Calculated properties

hybrid DFT (HSE06) predicts that Sc2ZrNiCu2Al3 (space group Amm2) has a cell volume per atom of 16.3 Å³/atom.

DFT (r2SCAN) predicts that CoAgF4 (space group #65) (remark: not the ground state) has a cell volume per atom of 13.7 Å³/atom.

SevenNet-0 (machine-learned potential) predicts that CdGePAs (space group #9) has a cell volume per atom of 24.7 Å³/atom.

r2SCAN+rVV10 gives MoTaSe3Te (space group #8) a cell volume per atom of 22.9 Å³/atom.

MACE-MPA-0 (machine-learned potential) predicts that Lu2GeTe (space group I-42d) has a cell volume per atom of 35.5 Å³/atom.

DFT (PBEsol) gives Zn2HgCdTe4 (space group #82) a cell volume per atom of 31.0 Å³/atom.

DFT (PBEsol) gives VFrTe2 (space group #15) a cell volume per atom of 38.6 Å³/atom.

DFT (PBEsol) gives HfZn3Al3 (space group R-3m) a cell volume per atom of 17.6 Å³/atom.

MACE-MPA-0 (machine-learned potential) predicts that Bi2SbTe (space group #166) has a cell volume per atom of 33.4 Å³/atom.

DFT (PBEsol) gives AgSbTe2 (space group #12) a cell volume per atom of 27.0 Å³/atom. Experimentally, AgSbTe2 (P4/mmm) has a volume of 27.91 Å³/atom (293 K, diffraction).

DFT (r2SCAN) predicts that Cu3Ag4 (space group #139) has a cell volume per atom of 14.8 Å³/atom.

DFT (r2SCAN) predicts that Pd2CuSn4 (space group C2/m) has a cell volume per atom of 20.8 Å³/atom.